Simulation summary

crystal  space group  case  theory  remark  result  measured
C5Nb2WZr2  R-3m  -  BEEF-vdW  -  DOS near EF (about ±0.4 eV) 0.316 states/eV per atom  -
MoPt2Se5Te  P3m1  -  r²SCAN+rVV10  without LO-TO splitting  ω_max(Γ) 256 1/cm  -
BaLa2Nb2O9  I4/mmm  -  LAK  doubtful: it includes the strain energy of another functional's geometry  formation energy from the elements -3.44 eV per atom  -
HfTaTeSSe2  Pm  +2.4% biaxial strain in the (001) plane, other dimensions held  r²SCAN+rVV10  -  average distance from each atom to its closest neighbor 2.622 angstrom; smallest first-neighbour distance of tantalum 2.512 angstrom; distance from Ta to its farthest first-shell neighbor 2.810 angstrom  -
C10H10Au2Cl2N2O2  P-1  -  r²SCAN+D3(BJ)  -  formation energy from the elements -0.19 eV per atom  -
SeTi  P-6m2  in the ZrSe lattice  MS1  -  computed energy band gap 0.00 eV  -
CoIr7Ru4  C2  -3.6% [010] uniaxial strain  PBEsol  -  average volume per atom 13.2 Å³/atom  -
UTi2  Fd-3m  -  PBEsol  -  average volume per atom 17.7 Å³/atom  -
Cu9Pd2Pt  P4/mmm  -2% [100] uniaxial strain  r2SCAN  -  length of lattice vector c 11.15 angstrom; density ρ 10.91 g cm⁻³; average distance from each atom to its closest neighbor 2.587 angstrom; smallest first-neighbour distance of palladium 2.587 angstrom; distance from Pd to its farthest first-shell neighbor 2.625 angstrom; avg. transverse strain εT 0.855 %  -
CaMnO2  P4/mmm  spins up-down-up-down  r2SCAN  -  computed energy band gap 0.00 eV  -
Co2RuSc4Zn  R-3m  -  PBEsol  -  computed energy band gap 0.00 eV  -
Te3Ti  P4/mmm  -  PBEsol  -  average volume per atom 27.5 Å³/atom  -
chalcopyrite BeGeN2  -  -  PBEsol  doubtful  electron band mass 0.37 m0  -
C12H18As2O5  P1  at 1.5 gigapascals  rVV10  -  length of lattice vector a 4.479 angstrom; lattice parameter b 5.572 angstrom; length of lattice vector c 13.69 angstrom; density ρ 2.016 g cm⁻³; average distance from each atom to its closest neighbor 1.120 angstrom; average first-shell bond length around the As site 1.679 angstrom  -
Sn2O3H2  R-3  -  rev-vdW-DF2  doubtful: two programs disagree under rev-vdW-DF2  orientationally averaged effective hole mass (harmonic average) 1.534 m0  -
Sc5SiTe4  I4/m  under biaxial strain of +4.5% in the (001) plane, other dimensions fixed  LDA  -  DOS near EF (about ±0.2 eV) 0.674 states/eV per atom  -
Fr2H4Ni  I4/mmm  at 3 gigapascals  r2SCAN  -  optical transition energy (median) 7.561 eV  -
CaIn2As2  P63/mmc  -  r2SCAN  -  bulk elastic modulus 53 GPa  -
CoO6Sr2W  Fm-3m  -  HSE06  -  highest spin moment of any atom 2.720 μ_B  CoO6Sr2W (P21/c): ordered moment 2.35 μB (powder, for Co, 4 K, neutron diffraction)
CdHg3Mg4S2Se6  Cm  -  PBEsol  -  average volume per atom 26.6 Å³/atom  -
BaMn2Ge2  I4/mmm  spins alternating (100) planes  vdW-DF2  -  net magnetic moment μ 0.00 μB per atom  -
NbRu3Ta2  P4/mmm  at 5 gigapascals  SCAN  -  DOS near EF (about ±0.2 eV) 0.647 states/eV per atom  -
BrIKRb  P4/mmm  -  GW (G₀W₀@LDA)  doubtful: the result may have an error that comes from the set-up or the analysis  computed energy band gap 6.25 eV  -
ClHMg  P63/mmc  under biaxial strain of +2.25% in the (11-20) plane  PBEsol  -  average volume per atom 20.0 Å³/atom  -